* InLiO<sub>4</sub>Sn (Pmc2<sub>1</sub>), neutral vacancy on the In sublattice, 28 atoms per supercell, pure elements as reference: PBEsol (remark: doubtful: it includes the strain energy of another functional's geometry) formation enthalpy 8.88 eV
* Cu<sub>3</sub>Se<sub>2</sub> (Cm), substitutional Cl on the Se site, on 1 of 12 sublattice sites: SCAN (remark: doubtful) density of electronic states g(E) within roughly 0.4 eV on either side of the Fermi level 0.506 states/eV per atom
* ordered Hf<sub>0.5</sub>Zr<sub>0.5</sub>Se<sub>2</sub> (P-3m1), substitutional Sb on the Se site (site 4 of 4), doped with 12.5% antimony: rev-vdW-DF2 theoretical HOMO-LUMO gap 0.000 eV
* magnesium oxide: r²SCAN cell volume per atom 9.2 A^3/atom; vs lab value: volume = 9.35 Å³/atom (300 K, diffraction)
* titanium monosilicide (Cmmm), substitutional Mg on the Ti site, on 1 of 16 sublattice sites: r²SCAN density of electronic states g(E) within roughly 0.4 eV on either side of the Fermi level 0.549 states/eV per atom
* ordered Cd<sub>0.5</sub>Zn<sub>0.5</sub>S (P6<sub>3</sub>mc), (10-10) face, 10.4 Å thick layer: PW91 valence band maximum below the vacuum level 5.78 eV
* ordered In<sub>0.5</sub>Ga<sub>0.5</sub>Te (P-6m2): PBE+D3(BJ) formation energy -0.28 eV per atom
* Ni<sub>4</sub>TiW (C2/m), (100) face, 7.8 Å thick layer: WC density of electronic states g(E) within roughly 0.2 eV on either side of the Fermi level 1.139 states/eV per atom
* perovskite lanthanum lutetium oxide: MACE-MPA-0 (machine-learned potential) cell volume per atom 14.6 A^3/atom
* Na3Sn, (100) film, about 10 Å thick, with Cd for the outermost Na: r²SCAN+D3(BJ)+SOC (remark: doubtful) density of electronic states g(E) within roughly 0.2 eV on either side of the Fermi level 0.310 states/eV per atom
* ordered CdS<sub>0.5</sub>Te<sub>0.5</sub> (P3m1): LAK theoretical energy gap 0.68 eV
* ordered GeS<sub>0.5</sub>Te<sub>0.5</sub> (R3m), (11-20) face, 10.0 Å thick layer: HSE06@PBE theoretical E<sub>g</sub> (direct) 1.028 eV
* NaTl-type LiZn, (111) face, 3.5 Å thick layer: r²SCAN theoretical energy gap 0.00 eV
* CuKS<sub>3</sub>Zr (Cmcm), substitutional Pb on the Cu site, on 1 of 6 sublattice sites: LDA theoretical largest gap near E<sub>F</sub> 0.738 eV, theoretical HOMO-LUMO gap 0.000 eV; vs lab value: undoped CuKS3Zr (Cmcm): band gap = 1.4 eV (powder, diffuse reflectance)
* LiNbO3-type lithium tantalate, (11-20) face, 10.3 Å thick layer: r²SCAN valence band maximum below the vacuum level 7.12 eV
* AlAsGa<sub>2</sub>P<sub>2</sub> (P3m1): PET-OMAD-S (machine-learned potential) minimum optical phonon frequency ω<sub>min</sub> at the Γ point (imaginary modes negative) 62.89 cm^-1
* TiTa3C3 (R3m): r²SCAN density of electronic states g(E) within roughly 0.4 eV on either side of the Fermi level 0.381 states/eV per atom
* ordered Hf<sub>0.4</sub>Zr<sub>0.6</sub>N (C2/m), substitutional C on the N site (site 1 of 3), doped with 10% carbon: PBE density of electronic states g(E) within roughly 0.4 eV on either side of the Fermi level 0.306 states/eV per atom
* ordered In<sub>0.5</sub>Ga<sub>0.5</sub>Se (R3m): PBE+D3 hole effective mass m<sub>h</sub>* harmonically averaged over directions 0.118 mₑ
* LaNiC2 (Amm2), (010) surface, 6.9 Å film: PBE average nearest-neighbor distance ⟨d<sub>NN</sub>⟩ 1.833 Å, film thickness measured between the outermost atomic centers 5.695 Å, minimum interatomic distance 1.330 Å
* scandium aluminate (R3c), (11-20) face, 5.1 Å thick layer: PBE valence band maximum below the vacuum level 6.42 eV
* S<sub>2</sub>Sb<sub>2</sub>SnTe<sub>2</sub> (R-3m), neutral vacancy on the Sb sublattice, supercell of 28 atoms: PBEsol density of electronic states g(E) within roughly 0.4 eV on either side of the Fermi level 0.372 states/eV per atom
* In3GaP4 (P-43m): PBE E<sub>mix</sub> (ref. InP and GaP, both F-43m) 16.62 meV atom⁻¹
* ordered In<sub>0.5</sub>Ga<sub>0.5</sub>Se<sub>0.5</sub>Te<sub>0.5</sub> (P3m1), free-standing 2D crystal, 1L: PBE+D3(BJ) (remark: doubtful) EA 3.71 eV
* ordered Sn<sub>0.5</sub>Ge<sub>0.5</sub>Se (R3m), (11-20) face, 6.2 Å thick layer: PBE average nearest-neighbor distance ⟨d<sub>NN</sub>⟩ 2.578 Å, film thickness measured between the outermost atomic centers 4.046 Å, minimum interatomic distance 2.348 Å
* ordered Na<sub>0.5</sub>Li<sub>2.5</sub>Sb (P3m1): PBEsol cell volume per atom 21.0 A^3/atom
* PbO, sheet: HSE06@PBE theoretical largest gap near E<sub>F</sub> 3.812 eV, theoretical HOMO-LUMO gap 3.812 eV
* AlMoTi<sub>2</sub> (Fm-3m), (110) face, 8.9 Å thick layer: PBEsol γ<sub>surf</sub> 2.25 J m-2
* In3AlP3As (P3m1), Si substituting for P (next to 1 Al and 3 In), 16.7% Si: HSEsol theoretical HOMO-LUMO gap 0.000 eV
* CN<sub>2</sub>Ti<sub>2</sub>V (P-3m1), (10-10) face, 10.4 Å thick layer: vdW-DF-cx (remark: doubtful) density of electronic states g(E) within roughly 0.2 eV on either side of the Fermi level 0.488 states/eV per atom
* CeO<sub>2</sub>S<sub>2</sub>Zr (R3m): PBE+D3(BJ) a-axis length 3.777 Å, unit cell dimension c 26.36 Å, ρ 5.008 g/cm3, average nearest-neighbor distance ⟨d<sub>NN</sub>⟩ 2.362 Å, mean spacing of neighbouring layers 8.786 Å
* cadmium telluride, substitutional Hg on the Cd site, on 1 of 16 sublattice sites: PET-MAD-S 1.6 (machine-learned potential) ΔE<sub>sub</sub> 0.75 eV